First-principles data

According to DFT-PBEsol, Ta2VC3 (space group I4/mmm, no. 139) has an average volume per atom of 10.4 Å3/atom.
According to PET-OMat-S (machine-learned potential), Sn3SiGe (space group Pm) has an arithmetic mean of the Voigt and Reuss shear moduli of 27.02 GPa, a Young's modulus (Voigt–Reuss–Hill average) of 67.22 GPa, a highest Γ-point phonon frequency of the simulation cell of 347.4 cm-1, a mixing energy relative to Sn3Ge2 and Sn3Si2 in the Cm structure of 2.685 meV per atom, a Poisson's ratio (Voigt–Reuss–Hill average) of 0.244 and a theoretical Vickers hardness (Hv, empirical model) of 4.081 GPa.
According to DFT-r2SCAN, Fe6CoPtPd2Ni2 (space group Cm, no. 8) (remark: doubtful: it includes the strain energy of another functional's geometry) has a mixing energy relative to Fe3PtPdNi and Fe3CoPdNi in the Amm2 structure of 8.507 meV per atom.
According to DFT-PBE, CoAl4 (space group R-3m, no. 166) has a magnetic moment per atom of 0.12 Bohr magnetons per atom.
At the r²SCAN+rVV10 level, Fe at the Os position in A15 Mo3Os (1 in 8) shows an electronic density of states near the Fermi level (within about 0.4 eV) of 0.873 states/eV per atom, a spin polarisation in the vicinity of the Fermi level of 2.81 %, a total magnetization of the cell of 3.025 μ_B and a largest local magnetic moment (spin contribution) of 2.756 μ_B.
According to DFT-PBE, Mn substituting for Sc in ScCd3 (space group P63/mmc) (1 in 6) has an electronic density of states near the Fermi level (within about 0.4 eV) of 0.561 states/eV per atom, a spin polarisation in the vicinity of the Fermi level of -5.40 %, a total magnetization of the cell of 3.34 μ_B and a largest local magnetic moment (spin contribution) of 3.950 μ_B.
At the DFT-PBEsol level, In4PSb2As (space group Pm, no. 6) shows an average bond length from Sb to its 4 closest atoms of 2.804 Å and an average bond length from As to its 4 closest atoms of 2.650 Å.
According to DFT-PBE, orthorhombic dinickel silicide has a lattice parameter along the a axis of 5.013 Å, a cell parameter along the b axis of 3.733 Å and a c-axis length of 7.080 Å. Experiment gives it a = 4.99, b = 3.72, c = 7.06 Å (diffraction, on the paper's own axes).
At the rev-vdW-DF2 level, a two-dimensional (2D) nanosheet of α-tin monoxide (space group P4/nmm, no. 129) (4 layers) shows a cleaving energy of 0.42 J/m².
According to DFT-r2SCAN, MoGeSi (space group Fdd2) has a lattice parameter along the a axis of 4.692 Å, a cell parameter along the b axis of 8.775 Å, a c-axis length of 8.292 Å, a density of 7.653 g cm⁻³, a mean nearest-neighbor separation of 2.571 Å and a shortest interatomic distance d_min of 2.568 Å.
At the r²SCAN+D4 level, the (100) face of MgCdHg3S5 (space group Imm2, no. 44) (8.3 Å film) shows an electron affinity (EA) of 4.56 eV.
According to DFT-PBEsol, the (010) face of TiMo (space group Cmmm, no. 65) (6.9 Å film) has a mean nearest-neighbor separation of 2.641 Å, a geometric slab thickness excluding atomic radii of 4.622 Å and a shortest interatomic distance d_min of 2.639 Å.
According to DFT-PBE, a neutral S-site vacancy (next to 4 Pb and 2 Sn) in Pb5SnS4Se2 (space group P-1, no. 2) (24-atom cell) has an average outward displacement of the defect's nearest neighbors of -0.056 Å and a largest atomic shift in the host crystal of 0.375 Å.
According to DFT-r2SCAN, the (100) surface of AlNbO4 (space group Cmmm) (9.5 Å film) has a WF of 6.82 eV.
According to WC, the (110) face of LiMg2Pt (space group Fm-3m, no. 225) (6.8 Å film) (remark: doubtful: it includes the strain energy of another functional's geometry) has a surface energy of 1.11 J/m².
At the DFT-r2SCAN level, Cl at the S position (site 2 of 3) in ZrTiS3Se (space group P3m1, no. 156) (1 in 12) (remark: doubtful: it includes the strain energy of another functional's geometry) shows a substitution energy of -0.36 eV.